When NbNiAl2 (Fm-3m) is calculated with MACE-MPA-0 (machine-learned potential), the Hill-averaged shear modulus G_H is 37.90 GPa, the Hill-averaged Young's modulus is 104.7 GPa, the single-crystal elastic constant C11 is 191.8 GPa, the single-crystal elastic constant C12 is 124.0 GPa, the single-crystal elastic constant C44 is 40.86 GPa and the Poisson's ratio ν_H in the Hill approximation is 0.381.

When intermetallic KYAg₈ (C2/m) is calculated with PET-OMAD-S (machine-learned potential), the Hill-averaged shear modulus G_H is 17.13 GPa and the Hill-averaged Young's modulus is 46.77 GPa.

When Ga₃AlN₂P₂ (P3m1) is calculated with PBEsol, the Hill-averaged shear modulus G_H is 59.62 GPa, the Hill-averaged Young's modulus is 152.5 GPa, the single-crystal elastic constant C11 is 192.2 GPa, the single-crystal elastic constant C12 is 79.73 GPa, the single-crystal elastic constant C13 is 60.52 GPa and the single-crystal elastic constant C33 is 252.4 GPa.

When RbI (P63/mmc) (at 1 GPa, started as P63/mmc) is calculated with PBEsol, the Hill-averaged shear modulus G_H is 4.96 GPa, the Hill-averaged Young's modulus is 13.48 GPa, the single-crystal elastic constant C11 is 17.98 GPa, the single-crystal elastic constant C12 is 14.36 GPa and the single-crystal elastic constant C13 is 13.54 GPa. In the lab, RbI (Fm-3m) at ambient pressure shows a shear modulus of 5.03 GPa. In the lab, RbI (NaCl structure, Fm-3m) at ambient pressure shows a Young's modulus of 13.04 GPa (polycrystal, 298 K, Voigt-Reuss-Hill average of single-crystal constants, from single-crystal elastic constants).

When HfGe₅N₈ (R-3m) is calculated with PET-OMat-S+D3(BJ) (machine-learned potential), the Hill-averaged shear modulus G_H is 144.2 GPa, the Hill-averaged Young's modulus is 350.7 GPa, the single-crystal elastic constant C11 is 437.7 GPa, the single-crystal elastic constant C12 is 102.6 GPa, the single-crystal elastic constant C13 is 95.10 GPa and the single-crystal elastic constant C33 is 393.1 GPa.

When the hafnium cobalt nickel silicide Hf₃Co₄Ni₂Si₆ (C2/m) is calculated with PET-OMat-S (machine-learned potential), the Hill-averaged shear modulus G_H is 85.10 GPa, the Hill-averaged Young's modulus is 220.6 GPa, the ΔE relative to the F222 configuration is -1.477 meV atom⁻¹, the Poisson's ratio ν_H in the Hill approximation is 0.296, the polycrystalline longitudinal sound velocity is 5.801 km/s and the polycrystalline transverse sound velocity is 3.123 km/s.

We ran PET-OMat-S (machine-learned potential) on the ruthenium cobalt silicide RuCoSi₄ (P4/mmm) and found that its Hill-averaged shear modulus G_H is 44.91 GPa, its Hill-averaged Young's modulus is 122.9 GPa, its single-crystal elastic constant C11 is 204.5 GPa, its single-crystal elastic constant C12 is 103.6 GPa, its single-crystal elastic constant C13 is 152.1 GPa and its single-crystal elastic constant C33 is 195.0 GPa.

We ran MACE-MPA-0 (machine-learned potential) on ScAsO4 (I-4) and found that its Hill-averaged shear modulus G_H is 10.64 GPa, its Hill-averaged Young's modulus is 27.49 GPa, its single-crystal elastic constant C11 is 42.18 GPa, its single-crystal elastic constant C12 is 2.64 GPa, its single-crystal elastic constant C13 is 17.69 GPa and its single-crystal elastic constant C33 is 41.34 GPa.

We ran Stillinger-Weber (force field) on Hg₂SSe (P3m1) and found that its Hill-averaged shear modulus G_H is 21.30 GPa, its Hill-averaged Young's modulus is 57.09 GPa, its single-crystal elastic constant C11 is 89.77 GPa, its single-crystal elastic constant C12 is 46.86 GPa, its single-crystal elastic constant C13 is 42.14 GPa and its single-crystal elastic constant C33 is 93.57 GPa.

When tetragonal hafnium oxide is calculated with PBE (remark: doubtful), the Hill-averaged shear modulus G_H is 48.22 GPa, the Hill-averaged Young's modulus is 132.8 GPa and the Poisson's ratio ν_H in the Hill approximation is 0.377. Experiment gives HfO2 (P21/c) a shear modulus of 109.2 GPa (powder, sonic resonance at room temperature). Experiment gives HfO2 (phase not stated) a Young's modulus of 220 GPa and a Poisson's ratio of 0.25 (bulk value).

When Mg₂Cd₂CaZnSe₆ (Cm) is calculated with MACE-MPA-0+D3(BJ) (machine-learned potential), the Hill-averaged shear modulus G_H is 10.80 GPa, the Hill-averaged Young's modulus is 30.02 GPa, the Poisson's ratio ν_H in the Hill approximation is 0.390, the polycrystalline longitudinal sound velocity is 3.756 km/s, the polycrystalline transverse sound velocity is 1.594 km/s and the elastic Debye temperature θ_D is 177.2 K.

When Ga₅Sb₄Bi (I-4m2) is calculated with PET-OMAD-S (machine-learned potential), the Hill-averaged shear modulus G_H is 23.85 GPa, the Hill-averaged Young's modulus is 61.08 GPa, the single-crystal elastic constant C11 is 82.83 GPa, the single-crystal elastic constant C12 is 20.24 GPa, the single-crystal elastic constant C13 is 36.06 GPa and the single-crystal elastic constant C33 is 67.51 GPa.

When HfTi₃C₂N₂ (Pmm2) is calculated with PET-OMAD-S (machine-learned potential), the Hill-averaged shear modulus G_H is 175.7 GPa, the Hill-averaged Young's modulus is 428.0 GPa, the Poisson's ratio ν_H in the Hill approximation is 0.218, the polycrystalline longitudinal sound velocity is 8.002 km/s, the polycrystalline transverse sound velocity is 4.804 km/s and the elastic Debye temperature θ_D is 729.4 K.

When the cadmium mercury sulfide CdHgS₂ (P-4m2) is calculated with RPBE, the Hill-averaged shear modulus G_H is 15.62 GPa, the Hill-averaged Young's modulus is 42.22 GPa, the single-crystal elastic constant C11 is 73.59 GPa, the single-crystal elastic constant C12 is 26.99 GPa and the single-crystal elastic constant C13 is 41.61 GPa.

We ran PET-MAD-S 1.6 (machine-learned potential) on intermetallic Au₂Ag₃Zn₃ (P4mm) and found that its Hill-averaged shear modulus G_H is 24.46 GPa, its Hill-averaged Young's modulus is 67.51 GPa, its single-crystal elastic constant C11 is 119.3 GPa, its single-crystal elastic constant C12 is 80.33 GPa, its single-crystal elastic constant C13 is 85.56 GPa and its single-crystal elastic constant C33 is 103.3 GPa.

We ran PBEsol on zinc oxide (P4₂/mnm) and found that its Hill-averaged shear modulus G_H is 32.37 GPa, its Hill-averaged Young's modulus is 89.81 GPa, its single-crystal elastic constant C11 is 150.6 GPa, its single-crystal elastic constant C12 is 105.4 GPa and its single-crystal elastic constant C13 is 122.6 GPa. Experimentally, ZnO (P63mc) has a Young's modulus of 125 GPa (ceramic, approximate, extrapolated to zero porosity, ultrasonic velocity). Experimentally, ZnO (zincite, P63mc) has a shear modulus of 46.3 GPa (single crystal, 298 K, constant electric field).

We ran PET-OMat-S (machine-learned potential) on ThFe4Al8 (I4/mmm) and found that its Hill-averaged shear modulus G_H is 82.33 GPa, its Hill-averaged Young's modulus is 201.2 GPa, its single-crystal elastic constant C11 is 269.8 GPa, its single-crystal elastic constant C12 is 55.23 GPa, its single-crystal elastic constant C13 is 41.65 GPa and its single-crystal elastic constant C33 is 268.0 GPa.

When TaNb₂AsO₁₀ (Pm) is calculated with PET-OMat-S (machine-learned potential), the Hill-averaged shear modulus G_H is 19.44 GPa, the Hill-averaged Young's modulus is 45.53 GPa, the Poisson's ratio ν_H in the Hill approximation is 0.171, the polycrystalline longitudinal sound velocity is 3.370 km/s, the polycrystalline transverse sound velocity is 2.123 km/s and the elastic Debye temperature θ_D is 273.0 K.

We ran PET-OMat-S (machine-learned potential) on intermetallic FeNi₂ZnAl₂ (Pm) and found that its Hill-averaged shear modulus G_H is 66.12 GPa and its Hill-averaged Young's modulus is 173.7 GPa.

When the strontium zirconium niobium oxide Sr₂ZrNbO₆ (P4/mmm) is calculated with SevenNet-l3i5 (machine-learned potential), the Hill-averaged shear modulus G_H is 66.84 GPa, the Hill-averaged Young's modulus is 175.9 GPa, the single-crystal elastic constant C11 is 244.7 GPa, the single-crystal elastic constant C12 is 150.4 GPa, the single-crystal elastic constant C13 is 83.43 GPa and the single-crystal elastic constant C33 is 312.0 GPa.

When rock-salt HfN (Fm-3m) is calculated with PET-OMAD-S (machine-learned potential), the Hill-averaged shear modulus G_H is 159.6 GPa, the Hill-averaged Young's modulus is 398.4 GPa, the single-crystal elastic constant C11 is 582.4 GPa, the single-crystal elastic constant C12 is 104.3 GPa, the single-crystal elastic constant C44 is 121.1 GPa and the Poisson's ratio ν_H in the Hill approximation is 0.248. Measurements on it find a shear modulus of 141 GPa (isotropic average), a Young's modulus of 464 GPa (NaCl type), a C11 of 679 GPa (295 K, neutron scattering), a C12 of 119 GPa (295 K, neutron scattering), a C44 of 150 GPa (rock salt) and a Poisson's ratio of 0.25 (cubic).

We ran PET-MAD-S 1.6 (machine-learned potential) on KSr₂AsCl₂ (P-6m2) and found that its Hill-averaged shear modulus G_H is 12.09 GPa, its Hill-averaged Young's modulus is 31.48 GPa, its single-crystal elastic constant C11 is 42.82 GPa, its single-crystal elastic constant C12 is 23.84 GPa, its single-crystal elastic constant C13 is 12.52 GPa and its single-crystal elastic constant C33 is 55.12 GPa.

When Al5P4As (I-4) is calculated with PET-OMat-S+D3(BJ) (machine-learned potential), the Hill-averaged shear modulus G_H is 45.28 GPa, the Hill-averaged Young's modulus is 115.3 GPa, the single-crystal elastic constant C11 is 135.8 GPa, the single-crystal elastic constant C12 is 54.13 GPa, the single-crystal elastic constant C13 is 64.75 GPa and the single-crystal elastic constant C33 is 125.5 GPa.

We ran PET-OMat-S (machine-learned potential) on the tantalum vanadium nitride Ta₄VN₅ (P-6m2) and found that its Hill-averaged shear modulus G_H is 212.1 GPa, its Hill-averaged Young's modulus is 524.5 GPa, its single-crystal elastic constant C11 is 625.0 GPa, its single-crystal elastic constant C12 is 178.2 GPa, its single-crystal elastic constant C13 is 157.1 GPa and its single-crystal elastic constant C33 is 754.7 GPa.